Simulation summary

MoIr7 [Fm-3m], neutral Mo-on-Ir antisite (next to 12 Ir), 32-atom cell | optB88-vdW | density of electronic states g(E) within roughly 0.4 eV on either side of the Fermi level: 0.840 states/eV per atom
MgSe₄TeZn₄ (010) surface [Imm2, #44], 6.1 Å film | HSE12 | E_vac − E_VBM: 5.98 eV
CoRhSe₄Ti [Cm, #8] | HSE06 | calculated band gap: 0.49 eV
AlCu₈ (100) surface [I4/mmm, #139], 7.6 Å film | PET-OMat-S (machine-learned potential) | E_surf: 1.67 J m⁻²
NiPt₂Ta [Pmmn, #59] | PBEsol+DMFT | highest long-lived on-site d-electron moment in the paramagnetic (PM) phase: 0.113 μB | largest instantaneous d-shell magnetic moment: 1.019 μB | quasiparticle mass renormalization: 1.245
N₄NbZr₄ (100) surface [I4/m, #87], 7.1 Å film | HSE06 (remark: doubtful: it includes the strain energy of another functional's geometry) | E_surf: 2.17 J m⁻²
IrTa₄ (101) surface [I4/m, #87], 9.0 Å film | PBEsol | density of electronic states g(E) within roughly 0.2 eV on either side of the Fermi level: 0.887 states/eV per atom
TlF, (010) film, about 9 Å thick, with Cs for the outermost Tl | rVV10 | E_vac − E_VBM: 4.43 eV
ZnCN₂ (zinc cyanamide) [I-42d, #122], (110) slab, 15.5 Å film | PBEsol | calculated band gap: 3.05 eV [measured: bulk ZnCN2 (I-42d): band gap 4.32 eV (indirect gap)]
OSn₂Sr₆ [P2₁/c, #14], Va_Sr⁰ (site 3 of 3), 36-atom cell | HSEsol | maximum local spin moment: 0.035 μB
BeHg₅Te₆ [Cm, #8], Ag_Hg (site 1 of 3), 1 in 15 | PBEsol | substitutional energy: 0.49 eV
SrCa8Bi6 [R-3], (0001) surface, 14.5 Å film | HISS+SOC (remark: doubtful: it includes the strain energy of another functional's geometry) | E_surf: 0.44 J m⁻²